According to DFT-PBE, PdNiSi$_{2}$ (Pmn2$_{1}$) has a volume per atom of 13.7 Å³ per atom. At the r²SCAN+D3(BJ) level, Na3BSe2S (Cc) shows a volume per atom of 21.7 Å³ per atom. According to DFT-PBEsol, HfVO$_{4}$ (Cmmm) has a volume per atom of 11.0 Å³ per atom. Experimentally, In2O3 (R-3c) has a volume of 12.61 Å³/atom (diffraction). According to DFT-PBEsol, In$_{2}$O$_{3}$ (C2/c) has a volume per atom of 17.6 Å³ per atom. At the r²SCAN+D3(BJ) level, monoclinic InSe shows a volume per atom of 26.8 Å³ per atom. At the PET-OMAD-S (machine-learned potential) level, Mg5AgAuZn5 (Pm) shows a volume per atom of 17.6 Å³ per atom. Measurements on TiO2 (P42/mnm) find a volume of 10.41 Å³/atom (diffraction). According to Buckingham (force field), TiO$_{2}$ (P3$_{1}$21) has a volume per atom of 21.4 Å³ per atom. At the PET-MAD-S 1.6 (machine-learned potential) level, ordered Sn$_{0.5}$Si$_{0.5}$O$_{2}$ (Cmmm) shows a volume per atom of 9.9 Å³ per atom. At the PET-OMAD-S+D3(BJ) (machine-learned potential) level, ordered CdSe$_{0.8}$Te$_{0.2}$ (I-4m2) shows a volume per atom of 28.3 Å³ per atom. Measurements on AlRu (Pm-3m) find a volume of 13.39 Å³/atom (diffraction). According to RPBE, B2 AlRu (Pm-3m) has a volume per atom of 13.8 Å³ per atom. According to MACE-MPA-0 (machine-learned potential), ordered Zr$_{1.5}$Ti$_{0.5}$N (Amm2) has a volume per atom of 15.2 Å³ per atom. According to MACE-MPA-0 (machine-learned potential), In3SbAs2 (Cmc21) has a volume per atom of 31.7 Å³ per atom. Experiment gives TaPbSe2 (P-6m2) a volume of 23.96 Å³/atom (diffraction). According to DFT-PBE, TaPbSe$_{2}$ (P-6m2) has a volume per atom of 24.9 Å³ per atom. In experiments on Rh (Fm-3m), the volume is 13.75 Å³/atom (diffraction). According to DFT-PBEsol, hcp Rh has a volume per atom of 13.7 Å³ per atom. At the PET-OMat-S (machine-learned potential) level, Nb$_{3}$WO$_{8}$ (C222) shows a volume per atom of 12.6 Å³ per atom. According to DFT-PBEsol, ordered Na$_{0.5}$K$_{0.5}$Cl (Cmcm) has a volume per atom of 28.0 Å³ per atom.